Crystal & Symmetry & System & Functional & Remark & Result & experimental value \\
\hline
InSbS3 & - & sheet & HSE06@PBE & doubtful & ionization potential 6.0 eV & - \\
hcp Ir & No. 194 & - & r2SCAN & - & longitudinal speed of sound in a polycrystal 5.115 km/s; transverse speed of sound in a polycrystal 2.634 km/s; elastic Debye temperature 361.3 K & Ir (Fm-3m): longitudinal speed of sound = 5.38 km/s (298 K), Debye temperature = 430 K (moderate-temperature value); Ir (fcc, Fm-3m): transverse speed of sound = 3050 m/s \\
PbGa2O4 & Cc & - & PBE & doubtful & electron effective mass 0.98 m_e & - \\
Fe2Co3Ni3 & P4mm & -0.5% uniaxial strain along [001] & PBEsol & - & volume 11 Å³/atom & - \\
wurtzite GaAs & P63mc & - & r2SCAN & - & volume 23 Å³/atom & GaAs (F-43m): volume = 22.59 Å³/atom (diffraction) \\
ordered Ni2Si0.5Ge0.5O4 & No. 216 & under biaxial strain of -1.5% in the (001) plane & rigid-ion Morse (force field) & - & volume 10 Å³/atom & - \\
LaTi2SbO6 & No. 8 & under 16 GPa pressure & PBEsol & - & density of states within about 0.2 eV of the Fermi level 0.142 states/eV per atom & - \\
Sn2GeSi & P3m1 & - & PBEsol & - & volume 28 Å³/atom & - \\
Rh2Ni & No. 164 & - & PBEsol & - & magnetic moment 0.2 μB/atom & - \\
PtSb2 & No. 205 & cell parameters taken from AuSb2 & WC & - & density of states within about 0.4 eV of the Fermi level 0.235 states/eV per atom & - \\
1T-NiTe2 & No. 164 & - & LDA+SOC & - & density of states within about 0.2 eV of the Fermi level 0.540 states/eV per atom; mean Fermi velocity 5.735 10⁵ m/s & - \\
ordered ZrS1.25Se0.75 & No. 8 & - & MACE-MPA-0 (machine-learned potential) & - & shear modulus (Hill average) 18.54 GPa; Young's modulus (Hill average) 45.78 GPa; Poisson's ratio (Hill average) 0.235; longitudinal speed of sound in a polycrystal 3.599 km/s; transverse speed of sound in a polycrystal 2.119 km/s; elastic Debye temperature 237.4 K & - \\
GeBi2Te4 & - & sheet, ΔL/L0 = +1.6% along the in-plane direction orthogonal to a shortest lattice vector, other dimensions clamped & PBE & - & electron affinity 4.4 eV & - \\
CoPd & Pm-3m & - & EAM (force field) & - & volume 13 Å³/atom & - \\
NiLiSe2S2 & No. 10 & cell parameters taken from NiCuSe2S2 & PBE & - & density of states within about 0.2 eV of the Fermi level 0.549 states/eV per atom & - \\
V3Se4 & No. 12 & ferromagnetic & vdW-DF-cx & - & computed band gap 0.0 eV & - \\
Ga2SeS & - & sheet, +1% biaxial strain in its plane & vdW-DF-cx & doubtful & ionization potential 6.0 eV & - \\
MgSnTe2 & No. 123 & - & PBEsol & - & volume 29 Å³/atom & - \\
Pb3SnSTe3 & No. 123 & under biaxial strain of +1% in the (001) plane & LDA & - & computed band gap 0.0 eV & - \\
NaBiO2 & No. 166 & - & r2SCAN & doubtful: it includes the strain energy of another functional's geometry & formation energy -1.2 eV/atom & - \\
BiAlO3 & No. 160 & (0001) plane strained biaxially by +2.4%, remaining dimensions unchanged & HSE06@PBE & - & computed band gap 4.1 eV & - \\
ordered Cd0.375Hg0.375Zn0.25Se & No. 35 & under biaxial strain of +0.8% in the (001) plane & r2SCAN & without LO-TO splitting & highest zone-center phonon 206 cm-1 & - \\
α-quartz SiO2 & P3121 & -2% biaxial strain in the (0001) plane & non-SCC DFTB (tight binding) & - & volume 12 Å³/atom & unstrained SiO2 (P3221): volume = 12.57 Å³/atom (diffraction) \\
CuPbAlAs2 & No. 47 & - & r2SCAN & without LO-TO splitting & highest zone-center phonon 259 cm-1 & - \\